Simulation summary

Fe2Pt7 (#189)
functional: DFT (r2SCAN)
density: 18.32 g/cm³
mean distance to the nearest neighbour: 2.648 Å
lattice constant a: 7.523 Å
lattice constant c: 2.731 Å
mean distance from the Pt site to its first shell of neighbours: 2.784 Å

calcium ferrite-type CaAl2O4, at p = 4 GPa
functional: DFT (PBEsol)
hole mass (harmonic mean over directions): 1.281 m_e

BeAg2SnTe4 (Ama2)
functional: DFT (PBEsol)
calculated band gap: 0.00 eV

MgErCu2 (#225)
functional: WC
remark: not the ground state
magnetic moment: 0.61 μB per atom

SO3 (#182)
functional: TASK
calculated band gap: 0.18 eV

LaCu2BiO2Se2 (Cmm2)
functional: hybrid DFT (HSE06)
calculated band gap: 1.88 eV

thortveitite-type Sc2Ge2O7, at p = 12 GPa
functional: DFT (PBEsol)
remark: doubtful: two programs disagree under PBEsol
calculated band gap: 4.62 eV

GeSiCSn (Pmm2)
functional: DFT (r2SCAN)
lattice constant a: 3.665 Å
lattice constant b: 3.761 Å
lattice constant c: 10.68 Å
density: 5.221 g/cm³
mean distance to the nearest neighbour: 2.225 Å

La2RuTiO6 (#123)
functional: DFT (r2SCAN)
volume: 12.3 Å³ per atom

PdPtAuZn (#139)
functional: PET-OMAD-S (machine-learned potential)
elastic constant C44: 77.17 GPa
Poisson's ratio (Hill average): 0.378
longitudinal speed of sound in a polycrystal: 3.951 km/s
transverse speed of sound in a polycrystal: 1.751 km/s
elastic Debye temperature: 239.6 K

Nb4Ga2BC (P-31m)
functional: DFT (r2SCAN)
formation energy: -0.60 eV per atom

Ba6Cu5O15 (R32)
functional: SevenNet-0 (machine-learned potential)
lowest optical phonon at the zone centre (negative if imaginary): 26.71 cm⁻¹

Nb8Re (#139)
functional: MACE-MPA-0 (machine-learned potential)
formation energy: -0.09 eV per atom

cubic perovskite CaRuO3
functional: hybrid DFT (HSE06)
magnetic moment: 0.40 μB per atom

Pd4Al (#87)
functional: DFT (PBEsol)
density of states within about 0.2 eV of the Fermi level: 0.601 states/eV per atom

Y4Au4SiGe3 (#8), +1.2% biaxial strain parallel to (010)
functional: DFT (r2SCAN)
volume: 21.1 Å³ per atom

Pd2Si (P-62m), -3% biaxial strain in the (11-20) plane, other dimensions held
functional: TM
density of states within about 0.2 eV of the Fermi level: 0.195 states/eV per atom

MgCd2ZnTe4 (#160), -0.75% biaxial strain parallel to (0001)
functional: hybrid DFT (HSE06)
calculated band gap: 1.75 eV

Pd7Si (#225)
functional: PET-OMat-S (machine-learned potential)
remark: without LO-TO splitting
highest zone-center phonon: 239 cm⁻¹

LaCuF4 (P4/mmm)
functional: DFT (r2SCAN)
formation energy: -3.24 eV per atom

LiZrRhSn (#216)
functional: MACE-MPA-0 (machine-learned potential)
shear modulus (Hill average): 61.43 GPa
Young's modulus (Hill average): 160.5 GPa
elastic constant C11: 183.6 GPa
elastic constant C12: 115.1 GPa
elastic constant C44: 90.80 GPa
Poisson's ratio (Hill average): 0.306

cotunnite-type CaF2
functional: DFT (LDA)
hole mass (harmonic mean over directions): 2.041 m_e
shear modulus (Hill average): 42.90 GPa
Young's modulus (Hill average): 113.1 GPa
Poisson's ratio (Hill average): 0.318
longitudinal speed of sound in a polycrystal: 6.550 km/s
transverse speed of sound in a polycrystal: 3.384 km/s
experiment: CaF2 (Fm-3m): shear modulus 42.7 GPa (polycrystal, 298 K, Hill average computed from single-crystal elastic constants), Young's modulus 111 GPa (polycrystal), transverse speed of sound 3760 m/s; CaF2 (fluorite, Fm-3m): Poisson's ratio 0.28, longitudinal speed of sound 6.68 km/s (isotropic polycrystalline average)

IrCo2RuSi4 (#47)
functional: DFT (LDA)
density of states within about 0.2 eV of the Fermi level: 0.485 states/eV per atom

SrPtNi4 (P-6m2)
functional: DFT (LDA)
magnetic moment: 0.13 μB per atom

C6H2Br4 (#14)
functional: HSE06+D3(BJ)
calculated band gap: 4.46 eV

Sr2SnTiO6 (#123)
functional: MACE-MPA-0 (machine-learned potential)
volume: 13.0 Å³ per atom

Nb3W6Ta2Mo (#71), at p = 1.5 GPa
functional: DFT (r2SCAN)
volume: 16.5 Å³ per atom

C2H4N2NiS4 (#14)
functional: rVV10
volume: 14.5 Å³ per atom
experiment: volume 14.81 Å³/atom (100 K, diffraction)

Na4SrTe2F2 (#123)
functional: DFT (LDA)
hole mass (harmonic mean over directions): 0.974 m_e

YMnRh2 (#123)
functional: SCAN
density of states within about 0.2 eV of the Fermi level: 0.425 states/eV per atom
mean Fermi velocity: 5.322 10⁵ m/s
spin polarisation near the Fermi level: 10.39 %
largest spin moment on one atom: 3.987 μB

Li5AsO5 (#12)
functional: SCAN
calculated band gap: 3.47 eV

Cu2In (#139)
functional: MACE-MPA-0 (machine-learned potential)
energy relative to the P63/mmc structure: -53.83 meV/atom